First-principles data

formula, space group, system, functional, result, expt.
tetragonal SnHfO4, I4_1/amd, "Zr at the Hf position (Zr_Hf), 1 in every 4 substituted", PBE, lattice parameter a 6.836 angstrom; length of lattice vector c 6.873 angstrom; average distance from the impurity site to the 8 nearest atoms 2.257 angstrom; ΔV_atom/V_atom 0.271 %, -
hexagonal CuTaS2, P6_3mc, -, PBE, lattice parameter a 3.376 angstrom; length of lattice vector c 13.34 angstrom, -
orthorhombic MoW2NbS8, Pmm2, -, r2SCAN+D3(BJ), lattice parameter a 3.213 angstrom; b lattice parameter 12.23 angstrom; length of lattice vector c 5.570 angstrom, -
rhombohedral GaS, R-3m, "Sn at the Ga position (Sn_Ga), 1 in every 14 substituted", PBE+D3(BJ), lattice parameter a 3.656 angstrom; length of lattice vector c 23.19 angstrom; average distance from the impurity site to the 4 nearest atoms 2.631 angstrom; ΔV_atom/V_atom 2.469 %, -
trigonal ordered Hf0.6Zr0.4S0.6Se1.4, P3m1, "Cl at the S position (Cl_S) (site 3 of 3), 1 in every 9 substituted", r2SCAN+D3(BJ), lattice parameter a 3.723 angstrom; length of lattice vector c 30.51 angstrom; average distance from the impurity site to the 3 nearest atoms 2.718 angstrom; ΔV_atom/V_atom -0.143 %, -
rhombohedral ordered Cd0.5Zn0.5S0.5Se0.5, R3m, -, PBE, lattice parameter a 4.092 angstrom; length of lattice vector c 20.46 angstrom, -
triclinic MoNbGe2Si2, P1, -, PBE, lattice parameter a 3.305 angstrom; b lattice parameter 4.741 angstrom; length of lattice vector c 6.627 angstrom; density 7.173 g/cm³; average nearest-neighbor distance 2.680 angstrom; avg. distance from Nb to its 10 NNs 2.731 angstrom, -
cubic ordered Mg0.25Zn0.75O, Pm-3m, -, r2SCAN, lattice parameter a 4.260 angstrom, -
orthorhombic Sn2V, Fddd, "Sb at the Sn position (Sb_Sn) (site 2 of 2), 12.5% Sb doping", r2SCAN, lattice parameter a 5.449 angstrom; b lattice parameter 9.433 angstrom; length of lattice vector c 18.75 angstrom; average distance from the impurity site to the 15 nearest atoms 3.258 angstrom; ΔV_atom/V_atom -0.221 %, -
trigonal PtK2F6, P-3, -, PBEsol, lattice parameter a 5.766 angstrom; length of lattice vector c 4.606 angstrom, -
tetragonal MoGeSi, I4mm, -, PBE, lattice parameter a 3.278 angstrom; length of lattice vector c 8.085 angstrom, -
monoclinic ZrO2, P2_1/c, -, LDA, lattice parameter a 5.081 angstrom; b lattice parameter 5.180 angstrom; length of lattice vector c 5.234 angstrom; density 6.024 g/cm³; average nearest-neighbor distance 2.071 angstrom; angle β between the conventional lattice vectors a and c 99.46 °, "a = 5.147, b = 5.205, c = 5.319 Å (powder XRD, on the paper's own axes), density = 5.65 g/cm³ (monoclinic)"
orthorhombic CoMoTi, Ima2, -, PBEsol, lattice parameter a 4.798 angstrom; b lattice parameter 5.841 angstrom; length of lattice vector c 5.875 angstrom, -
MnFe3Ni12, P4/mmm, -, PBEsol, lattice parameter a 3.496 angstrom; length of lattice vector c 13.97 angstrom, -
Mg3Al4, C2/m, -, LDA, lattice parameter a 9.780 angstrom; b lattice parameter 2.944 angstrom; length of lattice vector c 8.839 angstrom; angle β between the conventional lattice vectors a and c 95.16 °, -
trigonal ordered Mg0.25Hg0.75O, P3m1, -, PBEsol, lattice parameter a 3.454 angstrom; length of lattice vector c 12.20 angstrom; density 9.094 g/cm³; average nearest-neighbor distance 2.099 angstrom; average nearest-neighbor distance for oxygen atoms 2.082 angstrom, -
beta-Si3N4, P6_3/m, "Al at the Si position (Al_Si), 1 in every 12 substituted", LDA, lattice parameter a 7.633 angstrom; length of lattice vector c 2.910 angstrom; average distance from the impurity site to the 4 nearest atoms 1.823 angstrom; ΔV_atom/V_atom 1.571 %, -
NiSi, -, "(001) film, about 9 Å thick", PBEsol, lattice parameter a 4.469 angstrom; b lattice parameter 4.469 angstrom; average nearest-neighbor distance 2.310 angstrom; thickness between the outermost atoms 7.633 angstrom, -
tetragonal ordered Cs0.5K0.5HF2, I422, -1.5% biaxial strain in the (001) plane, PBEsol, lattice parameter a 5.836 angstrom; length of lattice vector c 7.395 angstrom, -
rhombohedral ordered Mg0.2Zn0.8O, R3m, "Al at the Zn position (Al_Zn) (site 1 of 4), 6.25% Al doping", PBE, lattice parameter a 3.270 angstrom; length of lattice vector c 39.92 angstrom; average distance from the impurity site to the 4 nearest atoms 1.820 angstrom; ΔV_atom/V_atom -0.218 %, -
Sr5Sb3O12, P-1, -, PBE, lattice parameter a 5.896 angstrom; b lattice parameter 5.987 angstrom; length of lattice vector c 8.392 angstrom; density 5.579 g/cm³; average nearest-neighbor distance 2.147 angstrom; avg. distance from Sb to its 6 NNs 2.092 angstrom, -
hexagonal PdBaNaH3, P6_3/mmc, "Ca at the Na position (Ca_Na), 1 in every 6 substituted", PBE, lattice parameter a 6.040 angstrom; length of lattice vector c 6.343 angstrom; average distance from the impurity site to the 6 nearest atoms 2.355 angstrom; ΔV_atom/V_atom 0.712 %, -
monoclinic Al2InN3, Cm, -, LDA, lattice parameter a 11.90 angstrom; b lattice parameter 3.210 angstrom; length of lattice vector c 7.612 angstrom; density 4.980 g/cm³; average nearest-neighbor distance 1.919 angstrom; angle β between the conventional lattice vectors a and c 104.8 °, -
monoclinic SnNbS2Se2, P2/m, -, PBE+D3(BJ), lattice parameter a 5.759 angstrom; b lattice parameter 3.583 angstrom; length of lattice vector c 6.561 angstrom, -
TaWMoP3, Amm2, -, r2SCAN, lattice parameter a 3.219 angstrom; b lattice parameter 3.265 angstrom; length of lattice vector c 17.01 angstrom, -
tetragonal NiCoGeSi, P4mm, -, LDA, lattice parameter a 3.128 angstrom; length of lattice vector c 4.731 angstrom; density 7.832 g/cm³; average nearest-neighbor distance 2.330 angstrom; minimum distance between any two atoms 2.308 angstrom, -
Cd3ZnS4, P-43m, "Al substituting for Zn, 1 in 4", r2SCAN, lattice parameter a 5.782 angstrom; average distance from the impurity site to the 4 nearest atoms 2.287 angstrom; ΔV_atom/V_atom 1.135 %, -
monoclinic ordered Hf0.25Zr0.25Ti0.5S2, P2/m, "Sc at the Ti position (Sc_Ti) (site 1 of 2), 1 in every 4 substituted", PBE+D3(BJ), lattice parameter a 6.127 angstrom; b lattice parameter 3.537 angstrom; length of lattice vector c 11.11 angstrom; average distance from the impurity site to the 6 nearest atoms 2.538 angstrom; ΔV_atom/V_atom 0.723 %, -
rock salt SnP, Fm-3m, "Ni at the P position (Ni_P), 1 in every 16 substituted", PBEsol, lattice parameter a 5.488 angstrom; average distance from the impurity site to the 6 nearest atoms 2.611 angstrom; ΔV_atom/V_atom -1.323 %, -
hexagonal Co5Fe, P-6m2, "Ni at the Co position (Ni_Co) (site 3 of 3), 20% Ni doping", PBEsol, lattice parameter a 2.453 angstrom; length of lattice vector c 12.08 angstrom; average distance from the impurity site to the 12 nearest atoms 2.454 angstrom; ΔV_atom/V_atom 0.139 %, -
triclinic Ni2Co3Si10, P-1, "Cu at the Ni position (Cu_Ni), 1 in every 4 substituted", PBE, lattice parameter a 3.812 angstrom; b lattice parameter 6.602 angstrom; length of lattice vector c 8.533 angstrom; average distance from the impurity site to the 8 nearest atoms 2.396 angstrom; ΔV_atom/V_atom 0.856 %, -
CdZnO2, R3m, -, PBEsol, lattice parameter a 3.366 angstrom; length of lattice vector c 17.02 angstrom, -